Computed values

At the PET-OMAD-S+D3(BJ) (machine-learned potential) level, WMoS2Se2 [P-6m2] (-3% biaxial strain in the (0001) plane) shows an atomic volume of 16.7 A^3/atom.
At the DFT-PBE level, ω-titanium ((101̄0) in-plane biaxial strain of +3%) shows a calculated band gap Eg of 0.00 eV. Experimentally, unstrained Ti (P63/mmc) has a band gap of 0 eV (a metal, no gap).
According to DFT-r2SCAN, KSn₂Cl₅ [I4/mcm] has an atomic volume of 28.3 A^3/atom.
According to DFT-PBE, strontium hafnium selenide [Pm3̄m] (remark: without LO-TO splitting) has a highest phonon wavenumber at q = 0 (without LO–TO splitting) of 212 cm^-1.
According to DFT-PBEsol, GeScInSe₄ [I4̄m2] has an atomic volume of 23.4 A^3/atom.
At the DFT-PBEsol level, monoclinic zirconium dioxide (pressure: 7.5 GPa) shows a unit cell dimension a of 5.020 angstrom, a b-axis length of 5.216 angstrom, a c of 5.125 angstrom, a mass per unit volume of 6.161 g/cm3, an average nearest-neighbour interatomic distance of 2.056 angstrom and an average distance from the Zr site to its 7 nearest neighbors of 2.133 angstrom. Measurements on ZrO2 (P21/c) find a = 5.148, b = 5.203, c = 5.316 Å (on the paper's own axes). Measurements on ZrO2 (baddeleyite, P21/c) at ambient pressure find a density of 5.826 g/cm³.
At the DFT-PBEsol level, CdZn2O3 [I-4m2] (+1.5% biaxial strain in the (001) plane, other dimensions held) shows an average nearest-neighbour interatomic distance of 2.035 angstrom, a shortest O–X distance (X in the first shell) of 2.001 angstrom and a maximum first-shell bond length around oxygen of 2.207 angstrom.
At the PBE0@PBE level, wurtzite AlAs [P63mc] shows a calculated Eg^dir of 3.153 eV. Experiment gives AlAs (F-43m) a smallest direct gap of 3.13 eV (Gamma-Gamma).
At the DFT (LDA) level, In₂Ga₆TeSe₇ [P3m1] shows an atomic volume of 25.5 A^3/atom.
At the DFT-PBE level, ruthenium monosilicide [P6̄m2] shows a heat of formation of -0.46 eV/atom. Measurements on RuSi (phase not stated) find a formation enthalpy of -84.5 kJ/mol, or -0.438 eV/atom (298 K).
At the r2SCAN+rVV10 level, SnGeO2 [Pmn21] shows a calculated Eg^dir of 2.256 eV.
According to DFT-PBE, Y₃NiB₅C₂ [Cmcm] has a maximum local spin moment of 0.000 Bohr magnetons.
According to DFT-r2SCAN, CaMg₂Bi₂ [P3̄m1] (ε_[0001] = +3%, uniaxial) has an electron effective mass m* of 0.07 m_0.
At the PET-MAD-S 1.6 (machine-learned potential) level, R8 silicon [R3̄] shows a frequency of the lowest Γ-point optical mode (negative values denote imaginary frequencies) of 144.1 cm^-1.
According to DFT-PBEsol, TiTaNi3Al3 [R3m] has an atomic volume of 13.5 A^3/atom.
At the HSE06@PBE level, Sn₂S₃Se [P3m1] ((0001) in-plane biaxial strain of -3.6%) shows a calculated band gap Eg of 0.92 eV.
According to optB88-vdW, CdZnO₂ [I4₁/amd] (using the MgZnO₂ cell parameters) has a calculated Eg^dir of 2.556 eV.
According to PW91, YScTa₂Ga₄As₄ [C222] (ε_[100] = +1%, uniaxial) has a DOS within ~0.4 eV of EF of 0.436 states/eV per atom.
At the GW (G0W0 from PBE) level, rock-salt NaCl [Fm-3m] shows a calculated Eg^dir of 8.038 eV. Experimentally, NaCl (Fm-3m) has a band gap of 8.5 eV.
According to DFT-PBE, Sn2GeSeTe2 [P3m1] has a heat of formation of -0.25 eV/atom.
At the rev-vdW-DF2 level, an ultrathin sheet of Hf₂ZrS₆ (in-plane εxx = εyy = -2%) shows an electron affinity χ of 5.48 eV.
At the PBE+D3(BJ) level, beta-gallium selenide [P6₃/mmc] ([11̄00], [0001] shear strain component = +2.25%) shows a frequency of the lowest Γ-point optical mode (negative values denote imaginary frequencies) of 17.74 cm^-1.
According to DFT-PBEsol, Ga3V3N8 [P-6] (+1.6% uniaxial strain along [11-20]) has a strain energy of 1.147 meV per atom, a uniaxial stress (+ tensile, − compressive) of 1.819 GPa and a DOS within ~0.4 eV of EF of 0.152 states/eV per atom.
According to PBEsol0, In3Sb2As [I-4m2] (remark: doubtful: the run may have ended in a false, metastable or unconverged electronic or spin state) has a calculated band gap Eg of 0.00 eV.
According to PBE+U, Cd₂CrMnO₅ [Ima2] has a unit cell dimension a of 14.97 angstrom, a b-axis length of 5.517 angstrom and a c of 5.597 angstrom.
At the DFT (LDA) level, Mg3SeTe2 [I-4m2] shows a harmonic average of the effective mass of holes over crystal directions of 0.430 m_0, a Voigt–Reuss–Hill shear modulus of 13.30 GPa, a VRH-averaged elastic modulus E of 36.11 GPa, an elastic constant C11 of 64.87 GPa and an elastic constant C12 of 27.40 GPa.
At the DFT-PBEsol level, W₂MoGeSi₅ [Cm] ((100) in-plane biaxial strain of +1%) shows a DOS within ~0.2 eV of EF of 0.106 states/eV per atom, a strain energy of 4.416 meV per atom and a direction-averaged in-plane stress σip (positive for tension) of 5.227 GPa.
At the HSEsol level, a sheet of KI shows an E_vac − E_VBM of 6.56 eV.
According to LAK, C11b tungsten disilicide (ε_[100] = -2%, uniaxial) has a DOS within ~0.2 eV of EF of 0.070 states/eV per atom, a strain energy of 7.106 meV per atom and a uniaxial stress (+ tensile, − compressive) of -8.553 GPa.
According to PBE+D3, In2GaAlSb4 [Pmm2] (remark: doubtful: it includes the strain energy of another functional's geometry) has a relative energy vs. Pm ordering of 3.597 meV per atom.
According to DFT-PBE, alpha-LiAlO2 [R-3m] (-0.5% uniaxial strain along [0001]) has a unit cell dimension a of 2.826 angstrom, a c of 14.27 angstrom, a mass per unit volume of 3.329 g/cm3, an average nearest-neighbour interatomic distance of 1.975 angstrom, a shortest Al–X distance (X in the first shell) of 1.928 angstrom and a maximum first-shell bond length around aluminum of 1.928 angstrom. Experimentally, unstrained LiAlO2 (α, NaHF2 type, R-3m) has a = 2.801, c = 14.214 Å. Experimentally, unstrained LiAlO2 (α, R-3m) has a density of 3.4 g/cm³ (theoretical density).
According to PW91, α-quartz GeO2 [P3121] has an atomic volume of 14.4 A^3/atom. Measurements on GeO2 (P3121) find a volume of 13.53 Å³/atom (diffraction).